compound & space group & case & experiment & functional & remark & result \\
\hline
TiRu$_2$NbO$_8$ & Cmmm, #65 & - & - & DFT-r2SCAN & - & a-axis length 6.585 Å; b 6.598 Å; c-axis length 6.022 Å \\
Sr3VRuO7 & I4mm & - & - & DFT-PBE & - & electron spin polarization in an energy window around E$_F$ -16.60 %; highest spin moment of any atom 0.761 μB \\
HfSiO4 & I-4m2 & - & HfSiO4 (hafnon, I41/amd): density = 6.97 g/cm³ (calculated from X-ray cell, synthetic) & DFT-PBE & - & density 6.509 g cm⁻³; mean distance to the closest neighbouring atom 1.843 Å; average bond length from Si to its 6 closest atoms 1.849 Å \\
Rh3Pb2S2 & R-3m & Cl substituting for S, 1 in 8 & - & r²SCAN+rVV10 & - & near-Fermi-level density of states (DOS, window half-width ≈ 0.4 eV) 0.505 states/eV per atom \\
(11$\bar{2}$0)-oriented CoCuSi$_4$ surface & R$\bar{3}$m, #166 & film thickness 7.7 Å & - & DFT-PBE & - & near-Fermi-level density of states (DOS, window half-width ≈ 0.2 eV) 0.323 states/eV per atom \\
HfPtSSe3 & Cm & sheet, 1 layer & - & HSEsol & - & computed lowest direct bandgap 1.769 eV \\
Nb$_6$PbSi & Pm$\bar{3}$, #200 & - & - & DFT-r2SCAN & - & B$_0$ 176 GPa \\
KYF4 & - & (11-20) film, about 8 Å thick (on the ordered crystal's own axes), with Na for the outermost K & - & DFT-PBE & - & mean distance to the closest neighbouring atom 2.236 Å; z$_{max}$ − z$_{min}$ of the atomic positions 6.109 Å; d$_{NN}$ between a substituted site and the rest of the film 2.238 Å \\
(001)-oriented Sr$_2$AgO$_4$ surface & I4/mmm, #139 & film thickness 12.5 Å & - & AM05 & doubtful: the reference from which the result counts may be unsound & γ$_{surf}$ 0.70 J m⁻² \\
(11$\bar{2}$0)-oriented NbVC surface & P3m1, #156 & film thickness 4.5 Å & - & SevenNet-l3i5 (machine-learned potential) & - & γ$_{surf}$ 2.79 J m⁻² \\
Si2CGe & Pmn21 & (100) surface, 6.7 Å film & - & DFT-PBEsol & doubtful: it includes the strain energy of another functional's geometry & γ$_{surf}$ 0.90 J m⁻² \\
(11$\bar{2}$0)-oriented CaAlAs surface & P3m1, #156 & film thickness 4.0 Å & - & DFT-PBEsol & - & E$_{vac}$ − E$_{VBM}$ 3.80 eV \\
NaYF4 & R-3m & - & - & HSEsol & - & computed bandgap energy 9.14 eV \\
Co & - & slab model of the (10$\bar{1}$0) surface, thickness ≈ 11 Å, Fe substituted for the outermost Co & - & DFT-PBE & - & computed bandgap energy 0.00 eV \\
zinc-blende GaP & F-43m & (110) surface, 15.4 Å film & ionisation energy = 5.95 eV ((110) face) & DFT-PBE & - & E$_{vac}$ − E$_{VBM}$ 5.35 eV \\
(110)-oriented GeSiO$_4$ surface & C222$_1$, #20 & film thickness 5.0 Å & - & DFT-PBE & - & EA 4.46 eV \\
ScInSi$_2$O$_7$ & C2, #5 & - & - & DFT (LDA) & - & average bond length from In to its 6 closest atoms 2.159 Å; average bond length from Sc to its 6 closest atoms 2.097 Å \\
cubic BaSi2 & P4132 & Zn substituting for Si, 1 in 16 & - & DFT-PBE & doubtful & net magnetic moment of the simulation cell (spin only) 0.490 μB; highest spin moment of any atom 0.039 μB \\
HfZrSe$_4$ & - & 2D form & - & DFT-PBEsol & - & EA 5.16 eV \\
(010)-oriented Rh2O3(II)-type In$_2$O$_3$ surface & - & film thickness 8.4 Å & - & DFT-PBE & - & γ$_{surf}$ 1.23 J m⁻² \\
VGaSb & P3$_1$12, #151 & - & - & PET-OMat-S (machine-learned potential) & - & stiffness matrix element C44 76.05 GPa \\
(11$\bar{2}$0)-oriented GeC$_5$ surface & P3m1, #156 & film thickness 5.5 Å & - & SevenNet-0 (machine-learned potential) & - & γ$_{surf}$ -1.95 J m⁻² \\
(11$\bar{2}$0)-oriented Ag$_2$F surface & P$\bar{3}$m1, #164 & film thickness 7.2 Å & - & PET-MAD-S 1.6 (machine-learned potential) & - & γ$_{surf}$ 0.76 J m⁻² \\
Hg$_2$InGa$_3$Se$_8$ & C2, #5 & - & - & PET-OMat-S (machine-learned potential) & - & transverse elastic wave velocity in the polycrystal 1.726 km s⁻¹; θ$_D$ from the mean sound velocity 187.5 K \\
(100)-oriented TiPtSi$_2$ surface & Pmn2$_1$, #31 & film thickness 8.1 Å & - & DFT-PBE & - & near-Fermi-level density of states (DOS, window half-width ≈ 0.2 eV) 0.482 states/eV per atom \\
VFeB$_2$ & Amm2, #38 & iron-site platinum (Pt$_{\mathrm{Fe}}$), 1-in-7 replacement & - & SevenNet-l3i5 (machine-learned potential) & - & substitution energy 1.59 eV \\
Na2Pt4Se3S3 & Cm & - & - & DFT-PBE & doubtful & hole effective mass (harmonic mean over directions) 1.074 m_0 \\
LiBiO$_3$ & R$\bar{3}$, #148 & - & - & DFT (LDA) & - & stiffness matrix element C44 20.24 GPa; highest Γ-point phonon frequency of the simulation cell 546.9 cm⁻¹; ν$_{VRH}$ 0.323; longitudinal sound velocity v$_l$ (polycrystalline) 4.101 km s⁻¹; transverse elastic wave velocity in the polycrystal 2.099 km s⁻¹; θ$_D$ from the mean sound velocity 305.7 K \\
(010)-oriented WGeSi surface & Cm, #8 & film thickness 4.6 Å & - & DFT-PBEsol & - & E$_{vac}$ − E$_F$ 4.65 eV \\
HfTiSiGe & Pm & - & - & DFT (LDA) & - & near-Fermi-level density of states (DOS, window half-width ≈ 0.2 eV) 0.337 states/eV per atom \\
(11$\bar{2}$0)-oriented CoNiCu surface & P3m1, #156 & film thickness 4.9 Å & - & DFT-PBEsol & - & γ$_{surf}$ 2.47 J m⁻² \\
(001)-oriented rock-salt SnC surface & - & film thickness 7.1 Å & - & PBE+SOC & doubtful & near-Fermi-level density of states (DOS, window half-width ≈ 0.2 eV) 0.466 states/eV per atom \\